DFT results

| Formula | Space group | System | Theory | Remark | Result | expt. |
|---|---|---|---|---|---|---|
| scheelite-type BaWO4 | I41/a | Hf substituting for W, 1 in 8 | r2SCANh | - | computed max. energy gap near EF 4.321 eV; computed highest occupied to lowest unoccupied eigenvalue gap 0.000 eV; total spin magnetic moment of the cell 2 Bohr magnetons; max. atomic spin moment ms 0.452 Bohr magnetons | - |
| rhombohedral BiMg2O6Sc | #146 | tin atom occupying a scandium lattice site, substituted fraction x = 1/7 | GGA-PBEsol | - | computed max. energy gap near EF 1.736 eV; computed highest occupied to lowest unoccupied eigenvalue gap 0.000 eV | - |
| Na3FeF6 | P21/c | Mn substituting for Fe, 1 in 4 | HSE12s | doubtful | computed max. energy gap near EF 4.873 eV | - |
| MgSiO3 | Imm2 | - | HSE | - | computed max. energy gap near EF 6.624 eV; computed highest occupied to lowest unoccupied eigenvalue gap 6.624 eV | MgSiO3 (enstatite, Pbca): band gap 8.8 eV (300 K, normal-incidence specular reflectance) |
| rhombohedral MgO8Zn7 | #160 | neutral vacancy on the oxygen sublattice (site 4 of 8), supercell size: 48 atoms | HSE | - | computed max. energy gap near EF 1.848 eV; computed highest occupied to lowest unoccupied eigenvalue gap 1.848 eV | - |
| monoclinic O5Sc2Sr2 | #12 | - | r²SCAN | - | computed max. energy gap near EF 4.134 eV; computed highest occupied to lowest unoccupied eigenvalue gap 4.134 eV | - |
| ScSbSe2Te | - | sheet | MVS | - | computed max. energy gap near EF 1.294 eV; computed highest occupied to lowest unoccupied eigenvalue gap 1.294 eV | - |
| wurtzite BP | P63mc | Br substituting for P, 12.5% Br | HSE | doubtful: the cells may differ in a second way, such as a distortion that only some of them made, so their differences needn't come from the stated change | computed max. energy gap near EF 2.417 eV; computed highest occupied to lowest unoccupied eigenvalue gap 2.417 eV | undoped BP (zinc blende, F-43m): band gap 2.0 eV |
| trigonal Cd3S4Se4Zn5 | #156 | antimony atom occupying a selenium lattice site (site 1 of 4), substituted fraction x = 1/12 | HSE | - | computed max. energy gap near EF 1.079 eV; computed highest occupied to lowest unoccupied eigenvalue gap 0.000 eV | - |
| monoclinic O4SrW | #15 | - | GW (G0W0 from HSE06) | - | computed max. energy gap near EF 7.091 eV; computed highest occupied to lowest unoccupied eigenvalue gap 7.091 eV | - |
| monoclinic Ga2In2S3Te | #6 | neutral native indium interstitial, supercell size: 32 atoms | HSE | - | computed max. energy gap near EF 0.500 eV; computed highest occupied to lowest unoccupied eigenvalue gap 0.000 eV | - |
| monoclinic Ga2S3 | - | selenium atom occupying a gallium lattice site (site 2 of 2), with 25% selenium | GGA-PBEsol | - | computed max. energy gap near EF 1.252 eV; computed highest occupied to lowest unoccupied eigenvalue gap 0.000 eV | undoped Ga2S3 (monoclinic, Cc): band gap 3.05 eV (single crystal, 300 K, thermoreflectance) |
| trigonal Al5GaN4P2 | #156 | neutral phosphorus-on-nitrogen antisite (site 2 of 4), supercell size: 36 atoms | M05 | - | computed max. energy gap near EF 1.449 eV; computed highest occupied to lowest unoccupied eigenvalue gap 1.449 eV | - |
| monoclinic LaO4V | - | titanium atom occupying a vanadium lattice site, substituted fraction x = 1/4 | DD-r2SCANH | doubtful | computed max. energy gap near EF 3.527 eV | undoped LaO4V (monoclinic monazite, P21/c): band gap 3.4 eV (powder, 300 K, diffuse reflectance) |
| tetragonal Ge9Si2Sn | #115 | indium atom occupying a tin lattice site, substituted fraction x = 1/4 | HSE | - | computed max. energy gap near EF 0.372 eV; computed highest occupied to lowest unoccupied eigenvalue gap 0.000 eV | - |
| orthorhombic N2SiZn | #33 | - | HSEsol | - | computed max. energy gap near EF 4.830 eV; computed highest occupied to lowest unoccupied eigenvalue gap 4.830 eV | - |